First-principles data

Calculations on Pb2Sn3O8 (C2/m) with GGA-PBEsol yield a frequency of the lowest Γ-point optical mode (negative values denote imaginary frequencies) of 73.51 1/cm, an average high-frequency dielectric constant of 4.815 and a mean long-wavelength refractive index of 2.194. Calculations on TiFe2In (P4/mmm) (spins 90° spiral) with GGA-PBEsol yield a magnetic moment per atom of 0.00 μB/atom. With HSE, we obtain for Sr2CuFeO3Se (P4/nmm) a maximum site-projected spin moment of 4.154 μB. In the lab, it shows an ordered moment of 4.07 μB (for Fe, 1.5 K, neutron powder diffraction). With MACE-MPA-0 (machine-learned potential), we obtain for KBa2BiO5 (No. 71) a formation energy per atom of -1.99 eV atom⁻¹. Calculations on CBr4 (carbon tetrabromide) (No. 121) with TASK yield a calculated band gap of 3.76 eV. Calculations on ErLi2Au3 (No. 123) (fixed LaLi2Au3 cell) with PBEsol+SOC yield a calculated band gap of 0.00 eV. With MACE-MPA-0 (machine-learned potential), we obtain for ordered Al2Si1.5Ge0.5O7 (No. 166) a frequency of the lowest Γ-point optical mode (negative values denote imaginary frequencies) of 20.30 1/cm. Calculations on Li5PO (P4/mmm) with LDA yield a formation energy per atom of -1.14 eV atom⁻¹.